First-principles data

Formula & Space group & System & Functional & Cell volume per atom [Å³/atom] & measured \\
\hline
Hf4 Sb1 Sc2 Sn1 & Amm2, No. 38 & - & DFT-r2SCAN & 23.1 & - \\
C3 Ti5 V1 & C2/m, No. 12 & - & DFT-r2SCAN & 12.7 & - \\
As2 Ge2 Hf3 Ni4 & Immm, No. 71 & non-spin-polarized & r2SCAN+rVV10 & 14.6 & - \\
Mg2 N3 V1 & Cmc21, No. 36 & - & DFT-r2SCAN & 12.0 & - \\
Au2 Li1 O4 Pd1 & P42/mmc, No. 131 & - & DFT-r2SCAN & 12.2 & - \\
Hg3 Mg5 & P63/mcm, No. 193 & - & DFT-r2SCAN & 21.6 & volume 21.90 Å³/atom (diffraction) \\
W2Ir3B5 & Imm2 & - & DFT-r2SCAN & 10.6 & - \\
NaLiW4O12 & Amm2 & - & DFT-r2SCAN & 12.3 & - \\
C15 Li1 Nb3 Zr15 & C2/m, No. 12 & non-spin-polarized & DFT-r2SCAN & 13.7 & - \\
In24IrAs7Se48 & P1 & - & r2SCAN+rVV10 & 27.3 & - \\
Ra2Nb5O9 & P4/mmm & - & DFT-r2SCAN & 13.7 & - \\
Pr4CuS3 & R-3m & - & DFT-r2SCAN & 25.1 & - \\
paraelectric potassium selenate & - & - & r2SCAN+rVV10 & 16.4 & volume 17.19 Å³/atom (diffraction) \\
wurtzite-stannite copper zinc silicon selenide & - & - & r2SCAN+rVV10 & 20.9 & - \\
Al2 Zn1 & P-3m1, No. 164 & - & DFT-r2SCAN & 15.5 & - \\
Hg3 S4 Zn1 & P-43m, No. 215 & - & DFT-r2SCAN & 24.2 & - \\